Calculated properties

PBE run on gold(III) chloride (P2_1/c, No. 14) (remark: it relaxed far from the starting structure) finished: lattice constant a = 7.075 Å, lattice parameter b = 11.911 Å, c lattice constant = 7.316 Å, angle β between lattice vectors a and c = 117.01 °; vs experimental value: a = 6.57, b = 11.04, c = 6.44 Å (X-ray cell quoted from Acta Cryst. 11, on the paper's own axes)
PBE+U run on yttrium manganite (P6_3cm, No. 185) finished: lattice constant a = 6.223 Å, c lattice constant = 11.519 Å; vs experimental value: a = 6.139, c = 11.39 Å (hexagonal)